Relaxed structures from a DFT study of Re on Ga's site in GaSb (F-43m)

They can include metastable forms and reference structures, such as a clean host or a free molecule. Learned potentials proposed many of the starting structures, and made any amorphous part.

A periodic cell (Ga26ReSb27, charge +2), relaxed in r2SCAN+rVV10 with forces of up to 0.13 eV/Å left:
54
Lattice="9.157 0 -9.157 0 9.157 -9.157 9.157 9.157 0" pbc="T T T"
Sb 10.631 10.634 -16.844
Sb 13.724 13.708 -16.791
Sb 16.815 16.772 -16.826
Ga 12.197 9.182 -15.27
Ga 12.211 15.263 -15.258
Ga 15.266 18.288 -15.278
Sb 7.613 10.67 -13.758
Sb 13.72 10.704 -13.75
Sb 10.679 7.625 -13.74
Sb 10.679 13.71 -13.745
Sb 16.782 13.71 -13.742
Sb 13.733 16.781 -13.739
Ga 12.208 6.125 -12.215
Ga 9.134 9.173 -12.228
Ga 15.241 9.185 -12.227
Ga 12.187 12.213 -12.2
Ga 15.249 15.251 -12.223
Ga 12.196 18.289 -12.204
Sb 10.671 4.594 -10.696
Sb 7.607 7.616 -10.703
Sb 13.733 7.625 -10.689
Sb 10.671 10.646 -10.688
Sb 16.812 10.632 -10.654
Sb 4.559 10.674 -10.706
Sb 7.616 13.689 -10.697
Sb 13.728 13.709 -10.69
Sb 10.645 16.777 -10.656
Ga 12.196 3.074 -9.187
Ga 9.141 6.13 -9.171
Ga 6.084 9.177 -9.181
Ga 9.149 12.204 -9.162
Re 9.144 18.272 -9.166
Ga 6.094 3.057 -9.141
Ga 12.21 9.171 -9.148
Ga 12.202 15.243 -9.136
Sb 7.615 4.593 -7.644
Sb 4.563 7.628 -7.643
Sb 10.684 7.604 -7.634
Sb 7.625 10.647 -7.64
Sb 13.735 10.662 -7.621
Sb 10.684 13.686 -7.629
Ga 3.055 3.045 -6.091
Ga 9.127 3.077 -6.116
Ga 0.028 6.087 -6.107
Ga 6.088 6.127 -6.115
Ga 9.162 9.165 -6.105
Ga 6.112 12.214 -6.124
Sb 4.57 4.58 -4.588
Sb 7.616 7.622 -4.586
Sb 10.684 10.657 -4.574
Ga 0.014 3.06 -3.061
Ga 6.087 3.059 -3.077
Ga 9.12 6.095 -3.062
Ga 6.095 6.09 -0.028

A periodic cell (Ga26ReSb27, charge +2, atomic moments summing to 1.7 μB), relaxed in r2SCAN+rVV10 with forces of up to 0.17 eV/Å left:
54
Lattice="9.157 0 -9.157 0 9.157 -9.157 9.157 9.157 0" pbc="T T T"
Sb 10.592 10.632 -16.87
Sb 13.713 13.711 -16.782
Sb 16.746 16.769 -16.771
Sb 10.679 7.638 -13.736
Sb 7.625 10.678 -13.719
Sb 13.721 10.714 -13.75
Sb 10.69 13.716 -13.748
Sb 16.767 13.714 -13.739
Sb 13.728 16.76 -13.742
Ga 6.108 6.099 -12.205
Ga 9.149 9.148 -12.207
Ga 12.187 12.193 -12.198
Sb 10.671 4.601 -10.695
Sb 7.621 7.631 -10.693
Sb 13.716 7.638 -10.696
Sb 4.587 10.68 -10.683
Sb 10.671 10.667 -10.686
Sb 7.633 13.714 -10.68
Sb 13.739 13.711 -10.703
Sb 10.713 16.771 -10.709
Sb 16.84 10.652 -10.636
Ga 9.143 6.115 -9.17
Ga 6.104 9.146 -9.166
Ga 12.188 9.14 -9.163
Ga 9.149 12.183 -9.163
Re 9.135 18.195 -9.176
Ga 6.089 3.059 -9.111
Ga 3.078 6.074 -9.112
Sb 7.621 4.599 -7.641
Sb 4.582 7.636 -7.632
Sb 10.67 7.62 -7.642
Sb 7.625 10.665 -7.643
Sb 13.703 10.67 -7.646
Sb 10.665 13.71 -7.647
Ga 6.065 0.059 -6.078
Ga 3.053 3.062 -6.107
Ga 9.098 3.071 -6.098
Ga 0.04 6.077 -6.083
Ga 6.089 6.106 -6.097
Ga 12.192 6.103 -6.121
Ga 3.048 9.15 -6.112
Ga 9.148 9.141 -6.125
Ga 6.115 12.193 -6.129
Sb 4.571 4.575 -4.585
Sb 7.62 7.638 -4.59
Sb 10.671 10.671 -4.614
Ga 3.079 0.059 -3.092
Ga 0.049 3.066 -3.076
Ga 6.092 3.068 -3.058
Ga 3.057 6.108 -3.072
Ga 9.108 6.08 -3.084
Ga 6.085 9.153 -3.07
Ga 3.042 3.067 -0.053
Ga 6.064 6.077 -0.054

A periodic cell (Ga26ReSb27, atomic moments summing to 1.5 μB), relaxed in r2SCAN+rVV10 with forces of up to 0.15 eV/Å left:
54
Lattice="9.157 0 -9.157 0 9.157 -9.157 9.157 9.157 0" pbc="T T T"
Sb 16.856 16.818 -16.852
Sb 13.737 13.743 -16.782
Sb 10.71 10.621 -16.737
Ga 12.215 15.267 -15.259
Ga 9.153 12.218 -15.236
Sb 10.696 7.632 -13.719
Sb 7.629 10.682 -13.73
Sb 13.735 10.718 -13.735
Sb 10.693 13.747 -13.73
Sb 16.779 13.74 -13.736
Sb 13.736 16.8 -13.736
Ga 6.1 6.11 -12.21
Ga 3.034 9.155 -12.189
Ga 9.159 9.155 -12.204
Ga 12.204 12.214 -12.201
Sb 10.681 4.561 -10.668
Sb 7.632 7.631 -10.68
Sb 13.728 7.631 -10.688
Sb 16.771 10.599 -10.726
Sb 4.581 10.683 -10.685
Sb 10.682 10.685 -10.681
Sb 7.628 13.741 -10.684
Sb 13.736 13.738 -10.687
Sb 10.606 16.822 -10.625
Ga 3.044 6.12 -9.152
Ga 9.157 6.1 -9.155
Ga 15.266 6.117 -9.16
Ga 6.104 9.154 -9.155
Ga 12.209 9.154 -9.157
Ga 9.155 12.212 -9.157
Ga 15.259 12.194 -9.159
Re 9.16 0.083 -9.15
Ga 3.064 12.199 -9.147
Sb 7.636 4.56 -7.64
Sb 4.583 7.628 -7.625
Sb 10.68 7.63 -7.632
Sb 7.629 10.684 -7.634
Sb 13.731 10.683 -7.629
Sb 10.682 13.74 -7.632
Ga 6.124 0 -6.123
Ga 3.049 3.063 -6.103
Ga 0.021 6.116 -6.094
Ga 6.109 6.088 -6.114
Ga 3.102 9.145 -6.053
Ga 9.153 9.154 -6.108
Ga 6.109 12.213 -6.112
Sb 4.578 4.578 -4.579
Sb 7.618 7.631 -4.592
Sb 10.685 10.68 -4.586
Ga 0.016 3.056 -3.068
Ga 6.108 3.059 -3.052
Ga 9.141 6.114 -3.059
Ga 6.055 9.146 -3.103
Ga 3.051 6.089 -3.04

A periodic cell (Ga26ReSb27, charge -2), relaxed in r2SCAN+rVV10 with forces of up to 0.14 eV/Å left:
54
Lattice="9.157 0 -9.157 0 9.157 -9.157 9.157 9.157 0" pbc="T T T"
Ga 12.224 12.185 -18.257
Ga 15.314 15.314 -18.275
Sb 16.932 16.937 -16.954
Sb 13.749 13.767 -16.79
Sb 10.778 10.611 -16.673
Ga 15.257 12.225 -15.261
Ga 18.26 15.31 -15.322
Ga 15.312 18.288 -15.316
Ga 9.207 12.193 -15.235
Ga 12.227 15.269 -15.246
Sb 10.679 7.595 -13.736
Sb 7.628 10.684 -13.736
Sb 13.728 10.708 -13.741
Sb 10.69 13.766 -13.719
Sb 16.792 13.751 -13.74
Sb 13.739 16.835 -13.734
Ga 12.183 6.064 -12.186
Ga 9.165 9.151 -12.218
Ga 6.108 12.201 -12.198
Ga 12.214 12.226 -12.208
Ga 18.252 12.153 -12.207
Ga 9.199 15.31 -12.165
Ga 15.246 15.262 -12.223
Ga 12.154 18.286 -12.161
Sb 10.665 4.51 -10.673
Sb 7.634 7.627 -10.68
Sb 13.735 7.604 -10.697
Sb 16.754 10.513 -10.731
Sb 4.57 10.68 -10.681
Sb 10.683 10.685 -10.684
Sb 7.62 13.76 -10.696
Sb 13.734 13.753 -10.669
Sb 10.512 16.936 -10.546
Ga 9.156 6.072 -9.156
Ga 12.22 9.145 -9.165
Ga 15.272 12.147 -9.222
Ga 9.154 12.232 -9.159
Ga 12.143 15.314 -9.208
Re 9.2 0.233 -9.115
Ga 6.095 9.149 -9.148
Sb 7.639 4.51 -7.648
Sb 4.575 7.596 -7.634
Sb 10.677 7.624 -7.635
Sb 7.629 10.685 -7.631
Sb 13.735 10.684 -7.632
Sb 10.688 13.758 -7.624
Ga 6.125 6.064 -6.132
Ga 9.148 9.146 -6.092
Ga 12.201 12.207 -6.115
Ga 3.124 9.102 -6.029
Sb 4.577 4.571 -4.579
Sb 7.616 7.603 -4.579
Sb 10.684 10.685 -4.581
Ga 6.036 9.138 -3.122

A periodic cell (Ga26ReSb27, charge -2, atomic moments summing to 1.4 μB), relaxed in r2SCAN+rVV10 with forces of up to 0.18 eV/Å left:
54
Lattice="9.157 0 -9.157 0 9.157 -9.157 9.157 9.157 0" pbc="T T T"
Ga 12.213 12.21 -18.266
Sb 16.91 16.81 -16.901
Sb 10.667 10.663 -16.79
Sb 13.741 13.752 -16.777
Ga 12.201 9.187 -15.266
Ga 9.2 12.218 -15.25
Ga 15.33 18.278 -15.327
Ga 15.249 12.207 -15.249
Ga 12.236 15.276 -15.238
Sb 10.688 7.617 -13.756
Sb 7.636 10.687 -13.749
Sb 13.738 10.673 -13.733
Sb 10.699 13.755 -13.729
Sb 16.769 13.759 -13.743
Sb 13.735 16.863 -13.734
Ga 12.203 6.105 -12.197
Ga 9.165 9.146 -12.226
Ga 15.274 9.184 -12.199
Ga 6.102 12.189 -12.204
Ga 12.223 12.207 -12.221
Ga 18.267 12.22 -12.221
Ga 9.187 15.26 -12.181
Ga 15.237 15.279 -12.23
Ga 12.137 18.278 -12.144
Sb 10.683 4.555 -10.683
Sb 7.631 7.63 -10.683
Sb 13.76 7.617 -10.684
Sb 4.557 10.682 -10.675
Sb 10.687 10.679 -10.687
Sb 16.806 10.66 -10.678
Sb 7.622 13.728 -10.69
Sb 13.728 13.757 -10.695
Sb 10.559 16.811 -10.568
Re 9.157 0.071 -9.154
Ga 9.157 6.085 -9.156
Ga 12.227 9.145 -9.163
Ga 9.16 12.214 -9.153
Ga 15.256 12.211 -9.207
Ga 12.178 15.267 -9.183
Ga 6.088 9.147 -9.149
Ga 6.137 15.264 -9.125
Sb 7.627 4.555 -7.631
Sb 4.555 7.62 -7.626
Sb 10.683 7.628 -7.63
Sb 7.627 10.679 -7.626
Sb 13.755 10.683 -7.641
Sb 10.698 13.729 -7.617
Ga 6.114 6.106 -6.112
Ga 9.15 9.146 -6.086
Ga 12.216 12.187 -6.103
Ga 9.132 15.262 -6.131
Sb 4.579 4.577 -4.577
Sb 7.628 7.616 -4.555
Sb 10.674 10.688 -4.563

A periodic cell (Ga26ReSb27, charge -4), relaxed in r2SCAN+rVV10:
54
Lattice="9.157 0 -9.157 0 9.157 -9.157 9.157 9.157 0" pbc="T T T"
Ga 12.241 12.158 -18.193
Ga 15.367 15.371 -18.205
Sb 17.017 17.041 -16.969
Sb 13.766 13.791 -16.78
Sb 10.81 10.594 -16.646
Ga 18.247 15.359 -15.336
Ga 15.338 18.302 -15.33
Ga 9.272 12.167 -15.223
Ga 15.247 12.223 -15.247
Ga 12.239 15.281 -15.234
Sb 16.777 13.799 -13.764
Sb 10.708 7.574 -13.704
Sb 7.644 10.7 -13.72
Sb 13.771 10.699 -13.701
Sb 10.699 13.791 -13.703
Sb 13.733 16.896 -13.736
Ga 18.181 12.146 -12.255
Ga 9.176 9.138 -12.213
Ga 6.136 12.237 -12.173
Ga 12.228 12.223 -12.222
Ga 15.216 15.273 -12.248
Ga 12.145 5.995 -12.128
Ga 9.263 15.366 -12.108
Ga 12.133 18.304 -12.139
Sb 16.711 10.547 -10.774
Sb 7.639 7.597 -10.676
Sb 13.734 7.562 -10.677
Sb 4.588 10.695 -10.669
Sb 10.688 10.698 -10.677
Sb 7.637 13.827 -10.675
Sb 13.706 13.798 -10.68
Sb 10.631 4.397 -10.64
Sb 10.494 17.04 -10.461
Ga 15.225 12.14 -9.289
Ga 9.151 5.996 -9.161
Ga 12.224 9.135 -9.169
Ga 12.129 15.362 -9.221
Re 9.186 0.404 -9.129
Ga 6.101 9.137 -9.139
Ga 9.169 12.278 -9.147
Sb 7.669 4.402 -7.679
Sb 4.608 7.576 -7.605
Sb 10.664 7.6 -7.65
Sb 7.637 10.7 -7.629
Sb 13.735 10.694 -7.636
Sb 10.71 13.809 -7.602
Ga 6.182 6 -6.166
Ga 3.058 3.069 -6.104
Ga 9.145 9.138 -6.093
Ga 3.148 9.106 -6.007
Sb 4.596 4.598 -4.56
Sb 7.639 7.566 -4.581
Sb 10.675 10.701 -4.585
Ga 6.053 9.074 -3.104

A periodic cell (Ga26ReSb27, charge -3, atomic moments summing to 0.7 μB), relaxed in r2SCAN+rVV10 with forces of up to 0.12 eV/Å left:
54
Lattice="9.157 0 -9.157 0 9.157 -9.157 9.157 9.157 0" pbc="T T T"
Ga 12.222 12.173 -18.225
Ga 15.33 15.315 -18.241
Sb 16.973 16.946 -16.97
Sb 13.749 13.768 -16.778
Sb 10.767 10.611 -16.672
Ga 18.242 15.308 -15.329
Ga 15.332 18.272 -15.332
Ga 9.231 12.189 -15.228
Ga 15.25 12.221 -15.248
Ga 12.236 15.271 -15.233
Sb 10.683 7.579 -13.739
Sb 7.632 10.684 -13.738
Sb 13.739 10.694 -13.727
Sb 10.698 13.771 -13.711
Sb 16.778 13.768 -13.741
Sb 13.733 16.868 -13.73
Ga 12.17 6.043 -12.171
Ga 9.167 9.137 -12.22
Ga 6.106 12.192 -12.187
Ga 12.223 12.221 -12.212
Ga 18.216 12.154 -12.222
Ga 15.231 15.269 -12.232
Ga 9.223 15.311 -12.139
Ga 12.12 18.262 -12.133
Sb 10.658 4.47 -10.668
Sb 7.635 7.61 -10.673
Sb 13.738 7.581 -10.686
Sb 16.737 10.548 -10.738
Sb 4.557 10.672 -10.672
Sb 10.682 10.683 -10.683
Sb 7.615 13.767 -10.691
Sb 13.724 13.77 -10.678
Sb 10.477 16.946 -10.492
Ga 9.153 6.034 -9.155
Ga 12.22 9.135 -9.165
Ga 9.155 12.241 -9.154
Ga 15.247 12.151 -9.249
Ga 12.129 15.314 -9.222
Re 9.18 0.286 -9.121
Ga 6.088 9.137 -9.141
Sb 7.635 4.475 -7.648
Sb 4.567 7.582 -7.625
Sb 10.67 7.607 -7.636
Sb 7.627 10.683 -7.628
Sb 13.74 10.681 -7.634
Sb 10.693 13.765 -7.614
Ga 6.134 6.049 -6.137
Ga 9.142 9.136 -6.087
Ga 12.196 12.193 -6.112
Ga 3.114 9.115 -6.035
Sb 4.575 4.564 -4.576
Sb 7.622 7.583 -4.568
Sb 10.674 10.681 -4.569
Ga 6.05 9.125 -3.1

A periodic cell (Ga26ReSb27, charge +1, atomic moments summing to 0.9 μB), relaxed in r2SCAN+rVV10 with forces of up to 0.19 eV/Å left:
54
Lattice="9.157 0 -9.157 0 9.157 -9.157 9.157 9.157 0" pbc="T T T"
Sb 10.618 10.63 -16.846
Sb 13.724 13.722 -16.775
Sb 16.781 16.77 -16.786
Ga 12.212 9.168 -15.257
Sb 10.69 7.644 -13.727
Sb 7.629 10.68 -13.73
Sb 13.731 10.723 -13.738
Sb 10.698 13.733 -13.736
Sb 16.768 13.728 -13.738
Sb 13.732 16.773 -13.739
Ga 6.103 6.104 -12.207
Ga 9.149 9.15 -12.208
Ga 15.25 9.166 -12.219
Ga 12.191 12.199 -12.193
Sb 10.678 4.601 -10.684
Sb 7.623 7.632 -10.689
Sb 13.725 7.641 -10.691
Sb 4.584 10.686 -10.685
Sb 10.673 10.669 -10.684
Sb 7.626 13.715 -10.68
Sb 13.736 13.724 -10.697
Sb 10.686 16.772 -10.687
Sb 16.839 10.635 -10.638
Ga 9.15 6.121 -9.163
Ga 6.102 9.151 -9.166
Ga 12.199 9.15 -9.159
Ga 9.15 12.186 -9.162
Re 9.146 18.226 -9.164
Ga 6.093 3.063 -9.126
Ga 3.071 6.088 -9.122
Sb 7.624 4.6 -7.639
Sb 4.583 7.642 -7.627
Sb 10.677 7.632 -7.636
Sb 7.627 10.668 -7.641
Sb 13.714 10.68 -7.635
Sb 10.672 13.713 -7.644
Ga 6.085 0.027 -6.096
Ga 3.044 3.064 -6.097
Ga 9.118 3.081 -6.093
Ga 0.045 6.086 -6.081
Ga 6.092 6.109 -6.102
Ga 12.202 6.108 -6.114
Ga 9.151 9.147 -6.117
Ga 6.117 12.198 -6.123
Sb 4.573 4.581 -4.583
Sb 7.615 7.644 -4.592
Sb 10.673 10.671 -4.594
Ga 3.064 0.026 -3.067
Ga 0.037 3.075 -3.07
Ga 6.098 3.064 -3.066
Ga 3.059 6.11 -3.061
Ga 9.108 6.087 -3.077
Ga 3.051 3.068 -0.032
Ga 6.078 6.086 -0.033

A periodic cell (Ga26ReSb27, charge +1, atomic moments summing to 2.4 μB), relaxed in r2SCAN+rVV10 with forces of up to 0.12 eV/Å left:
54
Lattice="9.157 0 -9.157 0 9.157 -9.157 9.157 9.157 0" pbc="T T T"
Sb 10.704 10.604 -16.764
Sb 13.73 13.734 -16.781
Sb 16.775 16.802 -16.809
Ga 9.147 12.209 -15.246
Sb 10.686 7.629 -13.725
Sb 7.632 10.68 -13.724
Sb 13.726 10.726 -13.744
Sb 10.691 13.736 -13.737
Sb 16.772 13.73 -13.743
Sb 13.729 16.769 -13.741
Ga 9.152 9.142 -12.203
Ga 12.189 12.206 -12.201
Ga 15.26 15.258 -12.209
Sb 10.665 4.551 -10.681
Sb 7.628 7.62 -10.684
Sb 13.703 7.621 -10.708
Sb 16.751 10.58 -10.72
Sb 4.59 10.679 -10.681
Sb 10.671 10.675 -10.687
Sb 7.628 13.737 -10.687
Sb 13.728 13.73 -10.698
Sb 10.665 16.801 -10.693
Re 9.153 0.011 -9.162
Ga 9.147 6.087 -9.165
Ga 6.109 9.142 -9.161
Ga 12.186 9.134 -9.173
Ga 9.143 12.194 -9.169
Ga 3.057 6.105 -9.129
Ga 15.241 12.198 -9.144
Sb 7.634 4.55 -7.645
Sb 4.588 7.629 -7.627
Sb 10.665 7.618 -7.647
Sb 7.625 10.676 -7.641
Sb 13.697 10.672 -7.65
Sb 10.66 13.727 -7.649
Ga 6.074 0.055 -6.091
Ga 0.02 6.108 -6.096
Ga 6.1 6.074 -6.121
Ga 12.196 6.105 -6.119
Ga 3.105 9.133 -6.05
Ga 9.139 9.135 -6.127
Ga 6.111 12.206 -6.124
Ga 12.199 12.225 -6.115
Sb 4.571 4.568 -4.586
Sb 7.604 7.622 -4.608
Sb 10.663 10.674 -4.617
Ga 3.064 0.056 -3.084
Ga 6.099 3.063 -3.058
Ga 3.035 6.072 -3.058
Ga 9.123 6.104 -3.083
Ga 6.03 9.128 -3.126
Ga 9.165 12.199 -3.074
Ga 3.064 3.051 -0.015
Ga 6.074 6.103 -0.037

A periodic cell (Ga63ReSb64, charge -2), relaxed in r2SCAN+rVV10 with forces of up to 0.11 eV/Å left:
128
Lattice="-12.2093 0 12.2093 0 12.2093 12.2093 -12.2093 12.2093 0" pbc="T T T"
Ga -3.031 6.063 3.03
Ga -9.063 12.185 3.149
Ga -12.163 15.214 3.051
Sb -4.577 4.57 4.576
Sb -7.636 7.628 4.574
Sb -10.683 10.669 4.573
Sb -13.739 13.736 4.576
Ga -6.107 6.099 6.103
Ga -9.171 9.148 6.11
Ga -12.207 12.204 6.093
Ga -6.099 12.209 6.111
Ga -15.251 15.254 6.105
Sb -7.634 4.57 7.633
Sb -10.685 7.609 7.638
Sb -4.578 7.627 7.632
Sb -13.734 10.679 7.63
Sb -7.63 10.679 7.629
Sb -16.787 13.736 7.633
Sb -10.685 13.736 7.627
Sb -13.733 16.796 7.629
Ga -3.133 12.195 9.076
Ga -9.18 6.063 9.179
Ga -12.212 9.144 9.158
Ga -6.111 9.149 9.168
Ga -15.262 12.202 9.157
Ga -9.155 12.211 9.154
Ga -18.316 15.252 9.169
Ga -12.204 15.267 9.156
Ga -15.246 18.321 9.172
Sb -10.691 4.519 10.697
Sb -13.73 7.616 10.689
Sb -7.638 7.61 10.684
Sb -16.789 10.68 10.685
Sb -10.683 10.681 10.682
Sb -4.573 10.671 10.681
Sb -19.846 13.735 10.682
Sb -13.736 13.738 10.683
Sb -7.629 13.737 10.684
Sb -16.79 16.795 10.685
Sb -10.685 16.803 10.683
Sb -13.739 19.874 10.679
Re -12.206 0.243 12.215
Ga -12.21 6.062 12.21
Ga -15.262 9.144 12.207
Ga -9.159 9.144 12.211
Ga -18.328 12.204 12.213
Ga -12.21 12.207 12.209
Ga -6.095 12.203 12.205
Ga -3.043 15.208 12.168
Ga -15.263 15.266 12.214
Ga -9.159 15.268 12.203
Ga -18.304 18.32 12.227
Ga -12.212 18.346 12.207
Ga -21.375 15.209 12.259
Ga -15.201 21.43 12.252
Sb -13.582 23.051 13.597
Sb -13.723 4.518 13.728
Sb -16.781 7.61 13.736
Sb -10.689 7.616 13.73
Sb -19.849 10.669 13.737
Sb -13.737 10.681 13.736
Sb -7.632 10.68 13.732
Sb -16.792 13.736 13.734
Sb -10.685 13.739 13.735
Sb -4.578 13.733 13.74
Sb -19.843 16.79 13.732
Sb -13.737 16.803 13.733
Sb -7.631 16.795 13.732
Sb -16.776 19.869 13.726
Sb -10.684 19.873 13.735
Sb -22.814 13.613 13.824
Ga -18.311 9.149 15.249
Ga -6.107 15.254 15.249
Ga -9.177 18.323 15.242
Ga -12.256 21.419 15.212
Ga -15.212 24.394 15.213
Ga -12.208 9.145 15.261
Ga -15.266 12.211 15.264
Ga -9.159 12.203 15.26
Ga -18.312 15.271 15.268
Ga -12.217 15.268 15.261
Ga -21.357 18.313 15.27
Ga -15.269 18.331 15.262
Ga -18.305 21.367 15.267
Sb -13.735 7.61 16.781
Sb -16.79 10.678 16.789
Sb -10.686 10.679 16.788
Sb -13.735 13.736 16.79
Sb -7.632 13.735 16.786
Sb -19.792 13.751 16.836
Sb -22.894 16.791 16.787
Sb -16.782 16.8 16.783
Sb -10.687 16.796 16.788
Sb -19.836 19.849 16.791
Sb -13.735 19.858 16.778
Sb -16.774 22.913 16.775
Ga -15.252 9.149 18.307
Ga -12.214 12.203 18.324
Ga -21.36 15.27 18.317
Ga -15.267 15.271 18.312
Ga -9.169 15.255 18.311
Ga -24.399 18.321 18.326
Ga -18.313 18.315 18.315
Ga -12.23 18.318 18.306
Ga -21.359 21.366 18.323
Ga -15.27 21.363 18.306
Ga -18.314 24.415 18.314
Sb -13.738 10.67 19.845
Sb -10.678 13.734 19.839
Sb -16.823 13.752 19.806
Sb -19.846 16.801 19.847
Sb -13.733 16.787 19.844
Sb -16.788 19.844 19.841
Sb -22.9 19.868 19.854
Sb -19.852 22.913 19.854
Ga -12.247 15.214 21.368
Ga -18.315 15.273 21.362
Ga -21.364 18.332 21.362
Ga -15.268 18.308 21.361
Ga -24.377 21.428 21.423
Ga -18.322 21.363 21.36
Ga -21.416 24.394 21.414
Sb -13.799 13.63 22.818
Sb -16.781 16.786 22.898
Sb -19.849 19.861 22.897
Sb -23.036 23.053 23.041
Ga -18.321 18.317 24.401
Ga -21.422 21.422 24.373

A periodic cell (Ga63ReSb64, charge -1, atomic moments summing to 0.7 μB), relaxed in r2SCAN+rVV10:
128
Lattice="-12.2093 0 12.2093 0 12.2093 12.2093 -12.2093 12.2093 0" pbc="T T T"
Ga -9.113 12.208 3.098
Sb -4.577 4.578 4.577
Sb -7.633 7.633 4.577
Sb -10.68 10.681 4.578
Sb -13.737 13.739 4.578
Ga -6.104 0 6.105
Ga -6.106 6.105 6.104
Ga -9.162 9.158 6.107
Ga -12.208 12.209 6.098
Ga -15.258 15.26 6.104
Sb -7.633 4.578 7.632
Sb -10.684 7.628 7.635
Sb -4.577 7.633 7.632
Sb -13.734 10.685 7.63
Sb -7.629 10.686 7.63
Sb -16.789 13.738 7.631
Sb -10.683 13.738 7.629
Sb -13.735 16.793 7.63
Ga -3.091 12.207 9.118
Ga -9.168 6.091 9.168
Ga -12.212 9.155 9.158
Ga -6.106 9.158 9.161
Ga -15.262 12.207 9.156
Ga -9.155 12.212 9.156
Ga -18.316 15.26 9.162
Ga -12.206 15.264 9.156
Ga -15.255 18.318 9.163
Sb -10.686 4.556 10.691
Sb -13.733 7.628 10.685
Sb -7.634 7.628 10.684
Sb -16.788 10.685 10.685
Sb -10.682 10.685 10.683
Sb -4.576 10.681 10.683
Sb -19.842 13.739 10.683
Sb -13.735 13.739 10.683
Sb -7.628 13.738 10.684
Sb -16.789 16.792 10.684
Sb -10.684 16.795 10.685
Sb -13.737 19.853 10.681
Re -12.22 0.105 12.201
Ga -12.209 6.09 12.21
Ga -15.261 9.155 12.207
Ga -9.157 9.155 12.212
Ga -18.321 12.209 12.211
Ga -12.209 12.209 12.21
Ga -6.098 12.208 12.209
Ga -21.378 15.231 12.234
Ga -15.262 15.264 12.213
Ga -9.156 15.264 12.207
Ga -18.311 18.318 12.214
Ga -12.209 18.328 12.21
Ga -15.232 21.397 12.227
Sb -13.728 4.557 13.733
Sb -16.784 7.628 13.736
Sb -10.685 7.629 13.734
Sb -19.842 10.682 13.739
Sb -13.736 10.685 13.737
Sb -7.63 10.685 13.735
Sb -16.79 13.738 13.735
Sb -10.683 13.739 13.736
Sb -4.576 13.737 13.738
Sb -19.844 16.788 13.733
Sb -13.734 16.795 13.735
Sb -7.63 16.792 13.735
Sb -16.782 19.853 13.733
Sb -10.681 19.854 13.738
Sb -13.638 22.978 13.654
Sb -22.881 13.642 13.754
Ga -12.227 21.39 15.242
Ga -15.233 24.409 15.235
Ga -15.252 6.091 15.252
Ga -18.313 9.159 15.258
Ga -12.207 9.154 15.262
Ga -15.263 12.212 15.264
Ga -9.156 12.208 15.263
Ga -24.396 15.235 15.255
Ga -18.312 15.269 15.265
Ga -12.212 15.265 15.263
Ga -6.103 15.26 15.257
Ga -21.363 18.314 15.265
Ga -15.262 18.321 15.262
Ga -9.164 18.318 15.255
Ga -18.31 21.368 15.264
Sb -13.735 7.628 16.786
Sb -16.789 10.686 16.79
Sb -10.683 10.685 16.789
Sb -19.817 13.749 16.811
Sb -13.734 13.738 16.791
Sb -7.63 13.738 16.788
Sb -22.894 16.789 16.786
Sb -16.785 16.797 16.788
Sb -10.684 16.792 16.789
Sb -19.839 19.845 16.788
Sb -13.735 19.849 16.785
Sb -16.778 22.903 16.781
Ga -15.258 9.158 18.313
Ga -18.311 12.217 18.317
Ga -12.21 12.208 18.32
Ga -21.363 15.269 18.317
Ga -15.263 15.268 18.314
Ga -9.162 15.26 18.315
Ga -24.412 18.319 18.317
Ga -18.313 18.317 18.315
Ga -12.215 18.318 18.312
Ga -21.363 21.367 18.317
Ga -15.264 21.366 18.312
Sb -13.736 10.681 19.843
Sb -16.804 13.748 19.825
Sb -10.68 13.737 19.842
Sb -19.841 16.797 19.844
Sb -13.733 16.791 19.841
Sb -16.787 19.844 19.841
Sb -22.895 19.853 19.847
Sb -19.846 22.902 19.848
Ga -12.226 15.243 21.368
Ga -18.313 15.269 21.366
Ga -21.366 18.322 21.367
Ga -15.264 18.312 21.364
Ga -24.4 21.397 21.395
Ga -18.316 21.366 21.365
Ga -21.392 24.409 21.394
Sb -13.756 13.674 22.866
Sb -16.785 16.791 22.896
Sb -19.843 19.85 22.894
Sb -22.976 22.981 22.988
Ga -15.255 15.241 24.402
Ga -18.316 18.318 24.414
Ga -21.389 21.392 24.402
